DFT results

Cs2NiH4 in I4/mmm by MACE-MPA-0 (machine-learned potential) => elastic constant C44 4.93 GPa, Voigt-Reuss-Hill Poisson ratio ν_VRH 0.357, longitudinal sound velocity vl (polycrystalline) 2.780 km s⁻¹, speed of sound (shear waves, polycrystal) 1.311 km s⁻¹, θD^el 152.3 K
cubic FeBaO3 in Pm-3m, As_Fe, 1 in every 7 substituted by r²SCAN (remark: doubtful) => ΔE_sub -0.09 eV
Au5PtNi3Sc9 in Cm, widely separated impurity pair by HSEsol (remark: doubtful: it includes the strain energy of another functional's geometry) => energy change ΔE on forming the pair from isolated defects -0.144 eV
LuScO3 (lutetium scandium oxide) in P63/mmc, Y_Sc, 1 in every 6 substituted by r²SCAN => ΔE_sub 0.40 eV
Ag2SiTe3 (010) in Cmc21, 7.6 Å slab by HSE12s => ionisation energy 5.72 eV
Hf2SnGeO8 in P2/m, neutral Ge-on-Hf antisite, 24-atom cell by r²SCAN => mean radial displacement of the defect's first coordination shell (positive outward) -0.127 Å, maximum atomic displacement in the host lattice 0.149 Å
InSr2KBr6 in R3, neutral K_Sr (site 2 of 2), simulation box of 30 atoms by GGA-PBEsol => total spin moment ms of the cell 1 μ_B, highest spin magnetic moment among all atomic sites 0.332 μ_B
Pt6CrSb in P4/mmm, neutral Va_Pt (next to 8 Pt and 4 Sb), simulation box of 32 atoms by GGA-PBEsol => mean density of states in a window of roughly ±0.4 eV centred on EF 0.940 states/eV per atom, spin polarization near the Fermi level 46.46 %, total spin moment ms of the cell 13.57 μ_B, highest spin magnetic moment among all atomic sites 2.946 μ_B
TiRu3Al2 in P4/mmm, (101) surface, 11.4 Å film by DFT-LDA => work function φ 4.17 eV
InSbTe2 in R3m, As_Te (site 1 of 2), 1 in every 14 substituted by GGA-PBEsol (remark: doubtful) => ΔE_sub 0.35 eV
Co3CuAl4 in P2/m, Ni substituting for Cu, 1 in 4 by r²SCAN => mean density of states in a window of roughly ±0.4 eV centred on EF 0.487 states/eV per atom
Ca3Mg2Zn2, (100) film, about 11 Å thick (on the ordered crystal's own axes), with Al for the outermost Mg by GGA-PBEsol => mean distance to the closest neighbouring atom 2.813 Å, separation of the outermost nuclei along the surface normal 8.379 Å, substituent–host NN distance in the slab 2.596 Å
FeCoNi2 in P-3m1, neutral Fe-on-Co antisite, 36-atom cell, from the pure elements by r²SCAN => defect formation enthalpy ΔHf -0.17 eV
SrLaAsS in R3m, (11-20) surface, 8.6 Å film by SCAN (remark: doubtful: it includes the strain energy of another functional's geometry) => specific surface energy 0.97 J m-2
Al2CuPd6 (100) in Fmmm, 8.0 Å slab by HSE12s => work function φ 4.61 eV
HfNi2As2 in P-3m1, (11-20) surface, 7.9 Å film by GGA-PBEsol => mean density of states in a window of roughly ±0.2 eV centred on EF 0.624 states/eV per atom
SnFeLa2O6 in R-3, Zr_La, 1 in every 6 substituted by r²SCAN (remark: not the ground state) => total spin moment ms of the cell 13 μ_B, highest spin magnetic moment among all atomic sites 3.966 μ_B
Y4Ba4SbAs3 in Amm2 by r²SCAN => formation energy per atom -1.05 eV per atom
chalcopyrite ZnSnAs2, rhenium dopant on a tin site, 1 in 8 by MACE-MPA-0+D3(BJ) (machine-learned potential) => ΔE_sub 2.02 eV
TaLaSrBaO6 in Cm by r²SCAN (remark: doubtful) => harmonic mean of the directional hole effective masses 3.322 mₑ
Mo13Nb3 in Pm-3m, Re_Mo (site 3 of 4), 1 in every 26 substituted by GGA-PBEsol => mean density of states in a window of roughly ±0.4 eV centred on EF 0.510 states/eV per atom
CsO3Br in R3m, (11-20) surface, 9.7 Å film by HISS+SOC => computed band gap Eg 6.84 eV
Co8NbZr3 in Cm by r²SCAN (remark: doubtful: the average over energy may be far from the value at the Fermi level itself, and can even change the other way) => mean density of states in a window of roughly ±0.4 eV centred on EF 1.234 states/eV per atom
Ag5Al2 in R-3m, (10-11) surface, 5.0 Å film by GGA-PBEsol (remark: doubtful: the cells may differ in a second way, such as a distortion that only some of them made, so their differences needn't come from the stated change) => mean density of states in a window of roughly ±0.2 eV centred on EF 0.344 states/eV per atom
SnHf2In4O12 in P1 by MVS => threshold energy for strong absorption (10 per micrometer) 4.637 eV, reflectance at 589 nm 11.49 %, refractive index n (λ = 589 nm) 2.026, k at 589 nm 0.000, refractive index n (λ = 193 nm) 2.327, k at 193 nm 0.590
CsPrZnTe3 in Cmcm, S substituting for Te (6-fold site), 16.7% S by GGA-PBEsol => lattice parameter a 4.375 Å, lattice constant b 16.40 Å, lattice constant c 11.42 Å, average distance from the dopant site to its 2 nearest neighbors 2.556 Å, relative change in mean atomic volume -6.417 %
CdCl2 (cadmium dichloride) in R-3m, two-dimensional crystal, layer count 1 by HSE06@PBE => computed band gap Eg 5.31 eV; vs measured: bulk CdCl2 (R-3m): band gap = 6.4 eV (single crystal, near-normal-incidence reflectance)
WO2F2 (tungsten dioxydifluoride), two-dimensional crystal by GGA-PBEsol => lattice parameter a 3.799 Å, mean distance to the closest neighbouring atom 1.924 Å, separation of the outermost nuclei along the surface normal 3.533 Å, average nearest-neighbor distance around W (CN = 2) 1.766 Å
TiMo3 in Fm-3m by AM05 => mean density of states in a window of roughly ±0.4 eV centred on EF 0.816 states/eV per atom
AuV2S4 in Imm2 by r2SCAN+rVV10 => atomic volume 18.7 Å³ per atom
SrRhAl4Si2 in P4/mmm by r²SCAN => mean density of states in a window of roughly ±0.4 eV centred on EF 0.221 states/eV per atom
Ca2PdAu in Fm-3m, (110) surface, 5.0 Å film by r²SCAN (remark: doubtful) => mean density of states in a window of roughly ±0.2 eV centred on EF 0.438 states/eV per atom